DFT results

Within HSE06, Ca<sub>2</sub>BN<sub>2</sub>(N<sub>3</sub>) (space group Pmmm) is found to have a calculated E<sub>gap</sub> of 3.53 eV.
Within r²SCAN, Th5Mn2Fe4Si6 (space group I4mm) is found to have a calculated E<sub>gap</sub> of 0.00 eV.
Within HSE06, antiperovskite lithium oxychloride is found to have a calculated E<sub>gap</sub> of 6.43 eV.
As measured, LiSi2N3 (Cmc21) has a band gap of 6.4 eV (powder). LiSi<sub>2</sub>N<sub>3</sub> (space group Cmc2<sub>1</sub>) was studied in GGA-PBE, where its calculated E<sub>gap</sub> equals 5.02 eV.
Experimentally, BaS (Fm-3m) has a band gap of 3.88 eV. Within HSEsol, NaCl-type barium sulfide is found to have a calculated E<sub>gap</sub> of 2.96 eV.
Experiment gives PrSF (P4/nmm) an optical gap of 2.6 eV (tetragonal, PbFCl type, diffuse reflectance). Within GGA-PBE, PrSF (space group P4/nmm) (remark: 4f levels left out) is found to have a calculated E<sub>gap</sub> of 1.26 eV.
KPt<sub>5</sub>Si<sub>3</sub> (space group Cmcm) was studied in r²SCAN, where its calculated E<sub>gap</sub> equals 0.00 eV.
potassium ferrite (KFeO<sub>2</sub>) (space group R32) was studied in r²SCAN+U, where its calculated E<sub>gap</sub> equals 3.71 eV.
La<sub>5</sub>Lu<sub>3</sub>Hf<sub>8</sub>O<sub>28</sub> (space group R3m) was studied in r²SCANh, where its calculated E<sub>gap</sub> equals 3.38 eV.
Within r²SCAN+rVV10, ZnGaSbTe (space group R3m) is found to have a calculated E<sub>gap</sub> of 0.82 eV.
SrTc<sub>2</sub>O<sub>8</sub> (space group I-4) was studied in GGA-PBE, where its calculated E<sub>gap</sub> equals 3.09 eV.
ScRh<sub>3</sub> (space group Pm-3m) was studied in GGA-PBE, where its calculated E<sub>gap</sub> equals 0.00 eV.
Within HSEsol, BaB<sub>2</sub>Se<sub>6</sub> (space group Cmce) is found to have a calculated E<sub>gap</sub> of 2.62 eV.
Within HSE06, K<sub>2</sub>CaBeF<sub>6</sub> (space group Fm-3m) is found to have a calculated E<sub>gap</sub> of 9.51 eV.
Within r²SCAN+D4, (SeCl<sub>3</sub>)(SO<sub>3</sub>Cl) (space group P-1) is found to have a calculated E<sub>gap</sub> of 3.25 eV.
Within r²SCAN, CaMgZnAs<sub>2</sub> (space group P2/m) is found to have a calculated E<sub>gap</sub> of 1.11 eV.